Simulation summary

LDA predicts that ScCrB4 (Cmmm) (remark: doubtful: it includes the strain energy of another functional's geometry) has a ΔHf of -0.7 eV/atom.
PBEsol predicts that Cs2NaVClF5 (I4mm) has a ΔHf of -2.6 eV/atom.
PET-MAD-S 1.6+D3(BJ) (machine-learned potential) predicts that C4H5BrAtN3 (P-1) has a ΔHf of -0.2 eV/atom.
HSE06 predicts that ZrTi3B2 (P-1) (remark: doubtful: it includes the strain energy of another functional's geometry) has a ΔHf of -0.6 eV/atom.
In experiments on Rb2WBr6 (Fm-3m), the formation enthalpy is -1106 kJ/mol (single crystal, 298 K). PBEsol predicts that Rb2WBr6 (Fm-3m) has a ΔHf of -1.2 eV/atom.
In experiments on LuPO4 (I41/amd), the formation enthalpy is -1956 kJ/mol (powder, 298.15 K, oxide-melt solution calorimetry). HSE06 gives LuPO4 (I41/a) a ΔHf of -3.1 eV/atom.
HSE06 predicts that TaNbRu2Co2 (Imm2) (remark: doubtful: it includes the strain energy of another functional's geometry) has a ΔHf of 0.2 eV/atom.
SCAN predicts that K2Li2HfS4 (C2/m) has a ΔHf of -1.7 eV/atom.
RPA@r2SCAN predicts that Ti3NbB4 (R-3m) has a ΔHf of -0.4 eV/atom.
r2SCAN+D3(BJ) gives CuAgCdSiSe2Te2 (Aem2) (remark: doubtful: it includes the strain energy of another functional's geometry) a ΔHf of -0.3 eV/atom.
PBEsol gives YAgCuIn (F-43m) a ΔHf of -0.4 eV/atom.
r²SCAN predicts that Zn5S3Se2 (Cm) has a ΔHf of -0.9 eV/atom.
r²SCAN gives Y3FeIn5 (P-62m) (remark: not the ground state; doubtful: the run may have ended in a false, metastable or unconverged electronic or spin state) a ΔHf of -0.5 eV/atom.
PET-OMat-S (machine-learned potential) predicts that NbMoCN (P3m1) has a ΔHf of -0.4 eV/atom.
PBEsol predicts that ZrTaGaC (P-3m1) (P-3m1 order with 17% unlike pairs) has a ΔHf of -0.7 eV/atom.
vdW-DF gives Y3PtLi2 (P-3m1) a ΔHf of -0.4 eV/atom.
PBEsol predicts that TaCoRu (P63/mmc) has a ΔHf of -0.3 eV/atom.
MACE-MPA-0 (machine-learned potential) predicts that V3Co4Ge2Si2 (Immm) has a ΔHf of -0.4 eV/atom.
r²SCAN gives Bi2Al3P3S3 (Pmm2) a ΔHf of -0.4 eV/atom.
r²SCAN predicts that TaRu7 (Fm-3m) has a ΔHf of 0.0 eV/atom.
Measurements on NbO (Pm-3m) find a formation enthalpy of -405.8 kJ/mol, or -2.103 eV/atom (298 K). PBEsol predicts that niobium(II) oxide (NbO) (P4/nmm) has a ΔHf of -1.8 eV/atom.
HSE06 predicts that Nb3C2 (P4/mbm) has a ΔHf of -0.3 eV/atom.
LDA predicts that FePt2Rh (I-4m2) has a ΔHf of -0.1 eV/atom.
r²SCAN gives Ba2CuCl6 (I4/mmm) a ΔHf of -2.1 eV/atom.